First-principles data

HfSi2O6 [C222]; PBEsol; volume 17.2 Å^3/atom
rhombohedral octalithium plumbate (Li8PbO6) [R-3]; PBEsol (remark: doubtful); hole effective mass mh* harmonically averaged over directions 1.523 m0
orthorhombic ordered Ga0.5Al0.5P0.5Sb0.5 [Pmm2]; MS2; calculated E_gap 0.50 eV
ZrMoPt4Si6 [Pm], +0.75% uniaxial strain along [001]; PBEsol; length of lattice vector a 5.498 angstrom; b-axis length 3.537 angstrom; lattice constant c 9.424 angstrom; mass per unit volume 10.29 g/cm^3; mean NN distance 2.456 angstrom; distance from silicon to the closest atom in its first coordination shell 2.401 angstrom
orthorhombic ordered Ba0.5Sr0.5TiO3 [Amm2], biaxial ε∥ = +1.2%, (001) plane; PBEsol; calculated minimum direct band gap 2.282 eV [lab value: Ba0.5Sr0.5TiO3 (alloy, Pm-3m): smallest direct gap 3.96 eV (film, optical transmittance)]
monoclinic Li5SbO5 [C2/m], ε_[001] = -3%, uniaxial; PBEsol; volume 9.5 Å^3/atom [lab value: unstrained Li5SbO5 (C2/m): volume 9.64 Å³/atom (diffraction)]
tetragonal ordered AgGa0.5Al0.5Te2 [I-4]; PET-MAD-S 1.6 (machine-learned potential); G_VRH 16.80 GPa; VRH Young's modulus 44.88 GPa; C11 61.24 GPa; C12 40.16 GPa; C13 38.28 GPa; C33 55.13 GPa
W3CrO12 [Pmm2]; r2SCAN; formation energy -2.08 eV atom⁻¹
trigonal Ge2As2Te5 [P-3m1], biaxial ε∥ = -2%, (0001) plane; rev-vdW-DF2; calculated minimum direct band gap 0.431 eV
orthorhombic NbIr2RuO8 [Cmm2], +1.6% strain along the [001] axis, no transverse cell relaxation; vdW-DF-cx; net magnetization 0.00 μ_B/atom
tetragonal TiTaC2 [P4/mmm]; PBEsol; density of electronic states g(E) within roughly 0.2 eV on either side of the Fermi level 0.294 states/eV per atom; Fermi velocity averaged over the Fermi surface 6.998 10⁵ m/s
YGaN2 [P3m1], +2.4% biaxial strain in the (0001) plane, other dimensions held; LDA (VWN); calculated minimum direct band gap 0.723 eV
hexagonal SbTaS2Se2 [P-6m2], +1% strain along the [11-20] axis, no transverse cell relaxation; PBE+D3(BJ); mean NN distance 2.631 angstrom; distance from sulfur to the closest atom in its first coordination shell 2.650 angstrom; distance from sulfur to the furthest atom in its first coordination sphere 2.659 angstrom
trigonal cesium hexafluorotitanate(IV) (Cs2TiF6) [P-3m1], ε_[1-100] = +1.2%, uniaxial; PBEsol; volume 18.2 Å^3/atom [lab value: unstrained Cs2TiF6 (P-3m1): volume 18.59 Å³/atom (295 K, diffraction)]
Cd3Bi2 [Pn-3m]; PBEsol (remark: doubtful); density of electronic states g(E) within roughly 0.2 eV on either side of the Fermi level 0.402 states/eV per atom
FeCrF5 [P-1]; PBE+U; net magnetization 0.00 μ_B/atom
Pt2NiAg2Cu7 [Pmmm], at 16 GPa; PBEsol; calculated E_gap 0.00 eV
cubic GaPbLi3Te4 [P-43m]; PBEsol; min. optical phonon freq. at Γ (imag. as negative) 26.72 cm-1
orthorhombic dicobalt phosphide, ε_[001] = -1.5%, uniaxial; PBEsol; volume 10.2 Å^3/atom [lab value: unstrained Co2P (Pnma): volume 10.92 Å³/atom (diffraction)]
rhombohedral SnHfO4 [R-3m], at a pressure of 5 GPa; PBEsol; length of lattice vector a 3.498 angstrom; lattice constant c 17.95 angstrom; mass per unit volume 9.463 g/cm^3; mean NN distance 2.159 angstrom; distance from tin to the closest atom in its first coordination shell 2.162 angstrom; distance from tin to the furthest atom in its first coordination sphere 2.240 angstrom
YN [P63/mmc], started as NiAs type; PBE; formation energy -1.38 eV atom⁻¹ [lab value: YN (fcc, Fm-3m): formation enthalpy -71.5 kcal/mol (298 K)]
hexagonal Ru2Si [P63/mmc], at a pressure of 3 GPa; MACE-MPA-0 (machine-learned potential); volume 13.1 Å^3/atom
tetragonal Pd3Sb [I-4]; PBE (remark: doubtful: it includes the strain energy of another functional's geometry); formation energy -0.30 eV atom⁻¹
rhombohedral CrMgO2 [R-3m]; LDA (remark: not the ground state); net magnetization 0.52 μ_B/atom